compound  symmetry  functional  bulk modulus B$_0$ [GPa]  expt.
Ca4Al2Sb2Se3  C2/m  DFT-r2SCAN  47  -
Pt$_2$Sb$_3$Te  Pc  r²SCAN+rVV10  114  -
mitrofanovite Pt3Te4  R-3m  r²SCAN+rVV10  66  -
Sc$_3$AsS$_3$  P4$_1$  DFT-r2SCAN  67  -
Ge$_4$Se  Cmcm  r²SCAN+rVV10  47  -
AlCo$_5$Zr$_2$B$_2$  P4/mbm  DFT-r2SCAN  204  -
Ti$_5$N$_6$  Cmcm  DFT-r2SCAN  263  -
Al$_3$ReZr$_2$  P6$_3$/mmc  DFT-r2SCAN  152  -
HfCd$_2$PbO$_6$  P2$_1$/c  DFT-r2SCAN  169  -
AlAuTe$_2$  I$\bar{4}$2d  r²SCAN+rVV10  59  -
Co2Ir3Zn3  P-6m2  DFT-r2SCAN  214  -
SnGa$_2$Ni$_3$  P$\bar{6}$m2  DFT-r2SCAN  139  -
lead metasilicate  P2/c  r²SCAN+rVV10  55  bulk modulus = 52 GPa (synchrotron X-ray diffraction in a diamond anvil cell with helium)
Sc$_4$FeNiLi$_4$O$_{10}$  C2/c  r²SCAN+U  140  -
Ba11BiCu6W6O36  P1  r²SCAN+U  116  -
selenium(IV) oxide  Ama2  r²SCAN+rVV10  32  -
TcTa$_{11}$Ge$_{24}$  Pmmm  DFT-r2SCAN  164  -
AlWFe$_2$  Fm$\bar{3}$m  DFT-r2SCAN  187  -
In8SbP7  F-43m  r²SCAN+rVV10  66  -
Ni$_3$Gd  P6$_3$/mmc  DFT-r2SCAN  138  -
SnBeAg$_2$S$_4$  I$\bar{4}$2m  DFT-r2SCAN  66  -
SnGaZnSb$_3$  Imm2  r²SCAN+rVV10  51  -
InBiTeO$_6$  P312  DFT-r2SCAN  138  -
WScBa$_2$O$_5$N  I4mm  DFT-r2SCAN  132  -